Computed values

Q: What does DFT-r2SCAN give for orthorhombic Ag$_{2}$CuSn (Pmn2$_{1}$, #31) (-1.5% biaxial strain in the (001) plane)?
A: The cell length a is 4.572 Å, the length of lattice vector b is 4.933 Å, the c-axis length is 6.075 Å, the density is 9.647 g cm⁻³, the mean distance to the closest neighbouring atom is 2.808 Å and the distance from silver to the closest atom in its first coordination shell is 2.800 Å.

Q: What does SevenNet-0 (machine-learned potential) give for orthorhombic CMo$_{2}$N$_{4}$Nb$_{3}$ (Amm2, #38) (-0.75% biaxial strain in the (001) plane)?
A: The mean atomic volume is 10.8 Å3/atom.

Q: What does PBE+D3(BJ) give for monoclinic Cl$_{4}$CuGa (P2/m, #10) (remark: doubtful)?
A: The directionally averaged hole effective mass (harmonic mean) is 5.091 m₀.

Task: estimate the DFT-PBEsol result for Ba2HfNbO6 (P4/mmm).
Answer: mean atomic volume 14.0 Å3/atom

Q: What does PET-OMat-S (machine-learned potential) give for beta-FeP$_{4}$ (C2/c, #15)?
A: The mean atomic volume is 14.5 Å3/atom.
In experiments on it, the volume is 14.55 Å³/atom (diffraction).

Q: What does DFT-PBE give for trigonal S$_{6}$SnSr$_{2}$V (P-3m1, #164) (at 1.5 GPa)?
A: The electronic DOS in a window of about ±0.2 eV centered on the Fermi energy is 0.323 states/eV per atom, the spin polarisation near the Fermi level is 93.93 % and the maximum site-projected spin moment is 1.080 Bohr magnetons.

Q: What does MACE-MPA-0 (machine-learned potential) give for RhCo3 (Cmmm) (+1.6% biaxial strain in the (010) plane)?
A: The mean atomic volume is 12.2 Å3/atom.

Q: What does DFT-PBEsol give for rhombohedral ordered GeTe$_{0.25}$Se$_{0.75}$ (R3m, #160) (remark: doubtful: the gap is so narrow that the bands may be crossed or inverted)?
A: The computed minimum vertical band gap is 0.158 eV.

Task: estimate the DFT-PBEsol result for orthorhombic GeLaPt$_{2}$Sn (Pmm2, #25) (-1.5% uniaxial strain along [001]).
Answer: maximum first-shell bond length around germanium 2.605 Å

Q: What does DFT-PBE give for cubic NiPdRh$_{4}$S$_{8}$ (F-43m, #216) (-1.2% biaxial strain in the (001) plane)?
A: The mean atomic volume is 16.9 Å3/atom.

Q: What does PBE+D3 give for a freestanding sheet of AuCl (+1% biaxial strain in its plane)?
A: The strain energy per atom is 0.132 meV/atom and the average in-plane stress (tensile positive) is 0.165 N/m.

Q: What does DFT-PBEsol give for monoclinic Te (C2/m, #12) (remark: doubtful: the k-mesh, or the interpolation on it, may be too coarse)?
A: The electronic DOS in a window of about ±0.2 eV centered on the Fermi energy is 0.399 states/eV per atom and the Fermi velocity averaged over the Fermi surface is 8.428 10⁵ m/s.